Simulation summary

Task: estimate the PBE0 result for CaPtO3 in Cmcm (remark: without LO-TO splitting).
Answer: top optical phonon 717 cm-1

Task: estimate the r2SCAN+rVV10 result for gallium tin telluride (Ga2SnTe) in I-42d.
Answer: net moment 0.00 μB/atom

Q: What does DFT-r2SCAN give for calcium lutetium telluride (CaLu2Te4) in P2/m?
A: The electron-phonon coupling λ with 0.1 holes per atom in r2SCAN is 0.23, the logarithmic mean energy of the phonons that couple with 0.1 holes per atom in r2SCAN is 7.2 meV, the superconducting temperature by anisotropic theory with 0.1 holes per atom in r2SCAN is 0.0 K and the superconducting temperature with 0.1 holes per atom in r2SCAN is 0.0 K.

Task: estimate the r2SCAN+rVV10 result for thorium platinum carbide (Th6PtC4) in C2/m (temperature: 300).
Answer: share of the heat-carrying phonons' scattering that is by four-phonon collisions at 300 K by the Boltzmann equation in r2SCAN 12.8 %, free path beyond which half of the heat is carried at 300 K by the Boltzmann equation in r2SCAN 4.8 nm and rise in the lattice thermal conductivity in r2SCAN with dispersion forces at 300 K with one isotope of each element 0.04 %

Q: What does the Boltzmann equation for a metal (on r2SCAN's electron-phonon coupling, with PBEsol's spin-orbit correction) give for LiPt7 in Fm-3m?
A: The mean free path of electrons at 300 K in r2SCAN, with any correction for spin-orbit coupling is 5.0 nm, the phonon-limited resistivity at 300 K is 15.67 μΩ cm, the resistivity at 300 K of a square wire 8 nm wide in r2SCAN, with any correction for spin-orbit coupling is 24.4 μΩ cm, the Drude lifetime of the electrons at 300 K in r2SCAN, with any correction for spin-orbit coupling is 9.2 fs, the ratio of the highest to the lowest resistivity by direction in r2SCAN, with any correction for spin-orbit coupling is 1.00 and the phonon-limited resistivity at 300 K along the best direction in r2SCAN, with any correction for spin-orbit coupling is 15.67 μΩ cm.

Task: estimate the DFT-r2SCAN result for MoBe intermetallic in Cmcm.
Answer: net moment 0.00 μB/atom

Task: estimate the DFT-r2SCAN result for zirconium aluminum carbide (Zr2Al4C5) in R-3m.
Answer: spin polarisation of the current, negative for the minority spin 0.00 %, lowest plasma frequency of any direction 1.07 eV, highest plasma frequency of any direction 2.74 eV, resistivity times mean free path 40.2 10⁻¹⁶ Ω m², resistivity times mean free path, along the best axis 30.3 10⁻¹⁶ Ω m² and resistivity times mean free path, along the worst axis 116.8 10⁻¹⁶ Ω m²

Q: What does DFT-r2SCAN give for titanium monotelluride in Pnma?
A: The volume is 22.9 Å³/atom.
As measured, TiTe (P63/mmc) has a volume of 20.34 Å³/atom (diffraction).

Task: estimate the AMSET without the carriers' screening of phonons (r2SCAN's bands fitted to HSE06's, with spin-orbit coupling) result for indium gallium telluride (InGa2Te3) in C2/m.
Answer: mobility of electrons at 900 K by AMSET 24 cm²/(V s), peak power factor with electrons at 900 K by AMSET 17.0 μW/(cm K²), Seebeck coefficient with 10¹⁹ electrons per cm³ at 900 K by AMSET -416 μV/K, peak figure of merit with electrons at 900 K for an assumed lattice 0.89, mobility of electrons at 900 K by AMSET along the second-best axis 17 cm²/(V s) and rate at which polar phonons scatter electrons in the pure crystal at 900 K 131.1 per ps

Task: estimate the DFT-r2SCAN result for the (111) facet of Ni3In intermetallic in Pm-3m.
Answer: work function 4.61 eV

Q: What does Meep, on r2SCAN give for magnesium gallium oxide (MgGa5O8) in F-43m?
A: The wire-grid extinction ratio at 248 nm is 0.6 dB and the wire-grid transmittance at 248 nm is 97 %.

Q: What does r2SCAN, of the electrons alone, at long wavelengths give for magnesium molybdenum oxide (Mg3MoO6) in R-3?
A: The birefringence is 0.050 and the refractive index is 2.076.

Task: estimate the r2SCAN+rVV10 result for cesium gadolinium selenide (CsGdSe4) in P4/nbm.
Answer: energy of formation -1.37 eV/atom

Task: estimate the DFT-r2SCAN result for the (321) facet of thorium germanide (Th2Ge) in I4/mcm.
Answer: surface energy 1.41 J/m2

Q: What does r2SCAN, averaged at 300 K, over all directions give for perovskite strontium stannate in Pnma?
A: The mean hole mass is 2.06 mₑ.

Q: What does r2SCAN+rVV10, at 300 K with vibrations give for Tm13In2 intermetallic in C2/m?
A: The volume at 300 K with vibrations by r2SCAN is 28.43 Å³ per atom.

Q: What does DFT-r2SCAN give for erbium gallium telluride (Er2GaTe) in C2/m (temperature: 300) (remark: without scattering by electrons; metallic, and in good metals electrons carry most of the heat; the lattice part leaves out scattering by electrons, so may be too high)?
A: The lattice thermal conductivity in its best direction at 300 K by the Boltzmann equation in r2SCAN is 1.76 W/(m K), the mean lattice thermal conductivity with one isotope of each element at 300 K by the Boltzmann equation in r2SCAN is 1.41 W/(m K), the lattice thermal conductivity along a at 300 K by the Boltzmann equation in r2SCAN is 1.58 W/(m K), the lattice thermal conductivity along b at 300 K by the Boltzmann equation in r2SCAN is 1.04 W/(m K) and the lattice thermal conductivity along c at 300 K by the Boltzmann equation in r2SCAN is 1.64 W/(m K).

Task: estimate the DFT-r2SCAN result for Sr2RhO3 in Immm.
Answer: computed least direct gap 0.21 eV

Q: What does HSEsol give for magnesium cadmium oxide (MgCd2O3) in P-3m1?
A: The volume is 11.5 Å³/atom.

Q: What does DFT-r2SCAN give for Ti2Mo3 intermetallic in I4/mmm?
A: The net moment is 0.00 μB/atom.

Task: estimate the DFT-r2SCAN result for erbium scandium sulfide (Er2Sc3S6) in C2/m.
Answer: energy of formation -2.27 eV/atom

Task: estimate the r2SCAN with the coupling to phonons result for ZrZnGa2 intermetallic in P4/mmm.
Answer: Sommerfeld coefficient γ in r2SCAN, with any correction for spin-orbit coupling 2.58 mJ/(mol K²)

Q: What does DFT-r2SCAN give for the (10-2) facet of dmitryivanovite (monocalcium aluminate)?
A: The surface energy is 1.47 J/m2.

Q: What does DFT-r2SCAN give for Sr3MgO in Pm-3m (remark: the magnetic order is undecided)?
A: The largest atomic moment is 0.08 μB, the magnetisation is 0.03 T and the size of the spin polarisation at Fermi level is 12 %.